- TiP2O6F2 (P-3m1): the RPA on parting layers (on PBEsol's orbitals, with r²SCAN+D4's spacing and relaxation) exfoliation energy by the RPA 10.3 meV/Å²
- NaAg2Mg2Ga3S8 (No. 3), start: r²SCAN: G₀W₀@r²SCAN least direct gap by G0W0 from r2SCAN 3.20 eV, excess of the least direct gap over the band gap by G0W0 from r2SCAN 0.09 eV
- Ba4Zn5As4O3 (130) (No. 20): r²SCAN+rVV10 surface energy 0.86 J/m2
- Ba12Sr5CuU6O36 (No. 2): the learned potential PET-OMATPES, at its own relaxed structure and not DFT's formation energy in a learned potential, at its own relaxed structures -3.274 eV per atom, energy above rivals in a learned potential, at its own relaxed structures 21 meV per atom
- CaNiAs (Pnma), (101) surface: r²SCAN (remark: on (101), with the saddle 0.09 eV below the gas) barrier to splitting gaseous NH3 in r2SCAN 0.00 eV
- Ir5Al4Si (R-3m): r²SCAN density 13.61 g/cm³, energy above competing phases 115 meV/atom, cohesive energy 6.33 eV/atom, states at Fermi level 0.54 per eV per atom
- FeSn(BO3)2 (No. 148): r²SCAN+U theoretical band gap 2.47 eV
- CdAl2SiSb4 (No. 121), interstitial hydrogen atom (H_i): the study of a defect (r²SCAN+rVV10, against HSE06's band edges) defect's formation energy in mid-gap, under the growth that favours it 1.57 eV
- Co2Ga2GeSb (R3m): PBEsol shear modulus 35 GPa, Young's modulus 96 GPa
- Pd3Se6S2 (No. 148): r²SCAN shear modulus 22 GPa, Young's modulus 58 GPa
- Th2O3Te (No. 129): r²SCAN+rVV10 bulk modulus 67 GPa
- TiGe2F8 (P21/c): HSE06 theoretical least direct gap 4.34 eV, theoretical band gap with spin-orbit coupling 4.34 eV
- Co4Ni3Pt8 (1015) (No. 139): PET-MAD, on structures that it relaxed and DFT didn't (remark: on (1 0 15), O next to Co, H to Pt) barrier to splitting gaseous H2O by a learned potential, which relaxed the structures 0.03 eV, barrier to splitting adsorbed H2O by a learned potential, which relaxed the structures 0.72 eV, transition-state energy for splitting H2O by a learned potential, which relaxed the structures 0.03 eV
- potassium trifluorostannate(II) (No. 19): r²SCAN+rVV10 volume 18.4 Å³/atom; vs lab value: KSnF3 (P-1): volume = 19.00 Å³/atom (293 K, diffraction)
- Sr3Ge2As4 (P2/m): r²SCAN formation energy -0.90 eV/atom
- Rh3In3Sn (P21/m): r²SCAN formation energy -0.49 eV/atom
- Ba2IF3 (P4/nmm): r²SCAN volume 25.1 Å³/atom
- disodium peroxide (No. 166): r²SCAN (remark: the magnetic order is undecided) largest atomic moment 0.98 μB, magnetisation 0.46 T, size of the spin polarisation at Fermi level 100 %, lead of parallel spins over the best other order 0.0 meV per magnetic atom
- Ti3BN (No. 11): r²SCAN density 4.79 g/cm³, energy above competing phases 16 meV/atom, cohesive energy 6.21 eV/atom, states at Fermi level 0.58 per eV per atom
- CsRbNa2TiO4 (Ima2): r²SCAN+rVV10 mean surface energy of the equilibrium shape 0.52 J/m², flatness of the equilibrium shape 1.17
- Sc2NiAl8 (No. 123): r²SCAN density 3.35 g/cm³, energy above competing phases 4 meV/atom, cohesive energy 4.27 eV/atom, states at Fermi level 0.28 per eV per atom
- caesium lithium molybdate (No. 216): r²SCAN electronic permittivity by r2SCAN 2.49; vs lab value: electronic permittivity = 2.468 (cubic, point group -43m, single crystal, prism coupling with Sellmeier fit)
- cobalt diantimonide (102) (No. 18), non-spin-polarized: r²SCAN work function 4.69 eV
- Cu4Mg8Al3SiSe16 (No. 1): r²SCANh net magnetic moment 0.00 μB/atom